Simulation summary

NaAlS₂ [R3̄m] | PBEsol, Reuss's bound at 300 K | Reuss bulk modulus at 300 K by PBEsol: 57.8 GPa
K₂FeIO₆ [Fm3̄m] | r2SCAN+U | energy of formation: -1.27 eV per atom
K₂SiAs₂ [Ibam] | r2SCAN+rVV10 | net moment: 0.00 μB per atom
Mg2ScTaO6 [R3] | DFT (r2SCAN) | volume: 11.0 Å³ per atom
BaPdP₂ [Cmcm] | DFT (r2SCAN) | bulk modulus: 65 GPa
ordered Cd₀.₅Zn₀.₅Cl₂ [P2/c] | r2SCAN+rVV10 | density: 3.89 g/cm³ | energy above competing phases: 17 meV/atom | cohesive energy: 2.79 eV/atom
KAgTe [P63/mmc] | DFT (r2SCAN) | volume: 31.8 Å³ per atom
Cs₂SbCl₆ [P4/mmm] | DFT (r2SCAN) | density: 3.42 g/cm³ | energy above competing phases: -20 meV/atom | cohesive energy: 2.92 eV/atom
BiOCl [P4/ncc] | DFT (r2SCAN) | net moment: 0.00 μB per atom
Re₂Al₃Si [C2], no spin | DFT (r2SCAN) | density: 9.61 g/cm³ | cohesive energy: 5.46 eV/atom | states at Fermi level: 0.81 per eV per atom
AgHgBr₃ [Cc] | hybrid DFT (HSE06) | theoretical least direct gap: 2.51 eV
LiTaIr2 [Fm-3m] | DFT (r2SCAN) | shear modulus: 116 GPa | Young's modulus: 301 GPa
Bi2SiO5 [Cmc21] | r2SCAN+rVV10 | bulk modulus: 88 GPa [lab value: Bi2SiO5 (monoclinic ferroelectric, Cc): bulk modulus = 69 GPa (300 K, high-pressure synchrotron powder XRD)]
ScFe4P12 [Im-3] | DFT (r2SCAN) | bulk modulus: 167 GPa
O3-type NaFeO₂ | DFT (r2SCAN) | net moment: 0.00 μB per atom [lab value: saturation moment per atom = 1.25 μB (in a saturating field, pulsed-field magnetization to 25 T)]
YCo₃B₂ [P6/mmm] | DFT (r2SCAN) | net moment: 0.00 μB per atom